First-principles data

Q: What does VASP (PBEsol with hybrid band edges) give for a crystal of AlSb with zinc doping of 10^18.6 per cm³, thermally annealed at 450 °C following 700 °C growth at anion share 1 under hydrogen at 10^−1 bar?
A: The log10 of the p-type carrier density in 1/cm³ is 18.59, the log10 of the solubility limit in cm⁻³ is 19.88 and the chemical-potential supersaturation is -0.494 eV.

Task: estimate the r2SCAN result for Dy5Pd2Tl [I4/mcm].
Answer: crystal density 10.00 g/cm^3, formation energy ΔE_cp relative to the most competing phases 9 meV per atom and DOS at E_F 0.94 per eV per atom

Task: estimate the r2SCAN result for ScFeSi [Pnma].
Answer: average volume per atom 15 Å^3/atom

Q: What does r2SCAN+rVV10 give for La3InB [Pm-3m]?
A: The crystal density is 5.98 g/cm^3, the formation energy ΔE_cp relative to the most competing phases is 215 meV per atom, the energy of cohesion is 4.59 eV atom⁻¹ and the DOS at E_F is 1.03 per eV per atom.

Task: estimate the VASP (r2SCAN) with the Fermi model result for 60 nm P-doped Ge (2×10¹⁹ cm⁻³) on Ga-doped Ge (1×10¹⁶ cm⁻³) after annealing at 633 °C for 21 s.
Answer: active dopant concentration at the surface 1.93 10¹⁹ cm⁻³

Task: estimate the PBE result for Gd3Sc3Pd2Ge [P-62m].
Answer: crystal density 6.99 g/cm^3, formation energy ΔE_cp relative to the most competing phases 75 meV per atom, energy of cohesion 4.43 eV atom⁻¹ and DOS at E_F 1.31 per eV per atom

Task: estimate the DFT code (PBE) result for the ruthenium (0001) surface capped with Ru3Pd (100 Pa, 150 °C).
Answer: lowest energy of exchange with the subsurface layer 1.23 eV, O + H reaction barrier 1.63 eV, activation energy for OH + H 1.28 eV and log10 of the surface cleaning time in seconds 5.63

Task: estimate the r2SCAN result for Cs2Pd2Pt [R-3m].
Answer: formation energy per atom -0.1 eV atom⁻¹

Q: What does r2SCAN give for La3InO6 [R-3]?
A: The total magnetic moment per atom is 0.0 μ_B/atom.

Task: estimate the drift-diffusion with capture rates from HSE06-corrected PBE levels and PBE couplings result for O in a 7 µm thick Si layer doped to 5.5 × 10¹⁴ cm⁻³.
Answer: base-10 logarithm of the dark current density -18.5 A/cm²

Task: estimate the DFT code (PBEsol) result for GaAs: GaAs with 3 As added, in charge state −1, structure d60227.
Answer: energy relative to the initial configuration 0.22 eV

Task: estimate the r2SCAN result for the (0001) surface of CuSe [R-3m].
Answer: work function Φ 6.2 eV

Task: estimate the r2SCAN+rVV10 result for Hg [Fm-3m].
Answer: total magnetic moment per atom 0.0 μ_B/atom

Q: What does the learned potential PET-MAD (on structures that it relaxed and DFT didn't) give for BaMg3SnBiF [P4/nmm] (ion: Mg, by: vacancy)?
A: The magnesium vacancy migration energy E_m (machine-learning interatomic potential) is 0.50 eV.

Q: What does r2SCAN give for Ba2Cu7S6 [Amm2]?
A: The average volume per atom is 19 Å^3/atom.

Q: What does r2SCAN give for KVTeO6 [P3]?
A: The total magnetic moment per atom is 0.0 μ_B/atom.

Q: What does r2SCAN+rVV10 give for TaReO6 [R3]?
A: The crystal density is 7.45 g/cm^3, the formation energy ΔE_cp relative to the most competing phases is 20 meV per atom and the energy of cohesion is 6.46 eV atom⁻¹.

Task: estimate the DD-r2SCANH with spin-orbit coupling result for wurtzite GaP.
Answer: computed energy band gap 2.3 eV
As measured, GaP (P63mc) has a band gap of 2.19 eV (nanostructure, film, 10 K, photoluminescence excitation).

Q: What does HSE06 give for Nb2O4BrCl [Pmn21]?
A: The computed minimum direct band gap is 3.16 eV.

Task: estimate the r2SCAN result for PrNiH2 [Cmcm].
Answer: crystal density 6.47 g/cm^3 and DOS at E_F 0.276 per eV per atom

Q: What does r2SCAN give for WGa4 [Im-3m]?
A: The total magnetic moment per atom is 0.0 μ_B/atom.

Task: estimate the PBE result for the (112) surface of ThSi2-type BaGe2 [I41/amd].
Answer: work function Φ 3.3 eV

Task: estimate the VASP (PBEsol with hybrid band edges) result for cadmium-doped GaSe with a dopant concentration of 10^17.55 cm⁻³, grown at 800 °C with anion share 1 and a hydrogen partial pressure of 10^0 bar (remark: in holes, at the solubility limit).
Answer: common logarithm of the doping limit per cubic centimetre 16.46

Task: estimate the drift-diffusion with the PBEsol/HSE06 barrier result for MoC/2.3-nm HfO2/0.4-nm SiO2 with 1 cap-plane Sc, 3 oxygen-plane N and 2 contact-plane Re atoms.
Answer: threshold gate voltage 0.456 V

Q: What does VASP (PBE+U) give for Ca in a 10 nm thick Ga19In17N36 layer?
A: The trap energy measured from the top of the valence band is 0.4879 eV, the electron capture barrier is 0.359 eV and the log10 of the Shockley–Read–Hall lifetime is -5.28 s.

Task: estimate the r2SCAN+rVV10 result for ScTaF8 [Pm-3m].
Answer: average volume per atom 11 Å^3/atom

Task: estimate the HSE06 result for Ag5Ga5Te6S4 [P2].
Answer: computed minimum direct band gap 1.40 eV

Q: What does band alignment in G0W0 (on r2SCAN's bands) give for the (100) surface of NbOI2 [C2]?
A: The quasiparticle ionisation energy (IE) from G_0W_0 is 6.12 eV and the G0W0 electron affinity of the most stable surface is 4.32 eV.

Task: estimate the VASP (PBE) result for 20 µm of 2H-BP, doped to 4e15 cm⁻³.
Answer: electrical breakdown voltage 505 V, E_max at breakdown 0.900 MV/cm and field at which an electron creates 10⁴ electron–hole pairs per centimetre travelled 1.13 MV/cm

Q: What does VASP (r2SCAN) give for GaP with 2×10¹⁶ cm⁻³ Cd at +0.6% strain?
A: The binding energy is 64.6 meV, the root-mean-square radius is 1.83 nm and the temperature of free-carrier freeze-out is 161 K.

Q: What does r2SCAN+rVV10 give for HgTh(AsO4)2 [I-4]?
A: The crystal density is 7.90 g/cm^3, the formation energy ΔE_cp relative to the most competing phases is -34 meV per atom and the energy of cohesion is 5.00 eV atom⁻¹.

Task: estimate the r2SCAN result for Al5As4P [Cmc21].
Answer: crystal density 3.45 g/cm^3, formation energy ΔE_cp relative to the most competing phases 8 meV per atom and energy of cohesion 3.92 eV atom⁻¹